- HgMg3Se4 [Amm2]: DFT (PBEsol) volume 26.8 Å³/atom
- Ti₃Mo₂Si₂C₇ [#160]: r2SCAN+rVV10 volume 12.2 Å³/atom
- InGaPSb [#25], +3% uniaxial deformation along [100]: CHGNet 0.3.0 (machine-learned potential) (remark: doubtful: it relaxed to a cell whose proportions differ from the given one's by over 8%) volume 27.6 Å³/atom
- Fe-Co-Sn compound Fe₂CoSn [#216]: DFT (PBEsol) volume 12.8 Å³/atom
- LaRuP [P63/mmc]: r2SCAN meta-GGA volume 20.6 Å³/atom
- barium niobium oxide (Ba₂Nb₂O₇) [#12]: PET-OMAD-S (machine-learned potential) volume 20.1 Å³/atom
- B₄P₂AsSb [#115], -4.5% uniaxial deformation along [001]: TM volume 13.1 Å³/atom
- PdAu4Sn [P-1]: DFT (PBEsol) volume 17.3 Å³/atom
- CdAl₂Te₂Se₂ [#5]: DFT (PBEsol) volume 28.5 Å³/atom
- Cu-Ga-Al compound Cu₂GaAl₂ [#164]: r2SCAN meta-GGA volume 14.6 Å³/atom
- indium(III) phosphate [#82]: SevenNet-0 (machine-learned potential) volume 18.9 Å³/atom; vs measured: InPO4 (Cmcm): volume = 11.75 Å³/atom (diffraction)
- CdZn3S3Te [P3m1]: r2SCAN+D4 volume 22.7 Å³/atom
- SbNSe [P21/c]: PET-OMAD-S+D3(BJ) (machine-learned potential) (remark: doubtful: the cell isn't fully relaxed) volume 27.8 Å³/atom
- MoVP [P-62m]: r2SCAN meta-GGA volume 13.2 Å³/atom
- Mg2LaYNi4Ga4 [C2/m]: r2SCAN meta-GGA volume 17.3 Å³/atom
- potassium azide [#166]: DFT (PBEsol) volume 20.0 Å³/atom; vs measured: KN3 (I4/mcm): volume = 16.62 Å³/atom (diffraction)
- platinum aluminum silicide (PtAl₄Si) [#123]: r2SCAN meta-GGA volume 17.4 Å³/atom
- Ga₅AlP₂As₄ [#146]: GFN1-xTB (tight binding) volume 23.1 Å³/atom
- potassium beryllium arsenide (KBe₄As₃) [#123]: PET-MAD-S 1.6 (machine-learned potential) volume 17.3 Å³/atom
- In₄AlPAs₄ [#44], at 3 GPa: DFT (PBEsol) volume 25.3 Å³/atom
- Ta₂NiIrPt₂Zn₂ [#21]: HSEsol volume 14.3 Å³/atom
- InB₃P₂Sb₂ [#115]: HSE06 hybrid DFT volume 17.9 Å³/atom
- magnesium cadmium zinc oxide (Mg₂CdZnO₄) [#38]: r2SCAN meta-GGA volume 12.9 Å³/atom
- Ti₂TaS₅Se [#156]: rVV10 volume 20.1 Å³/atom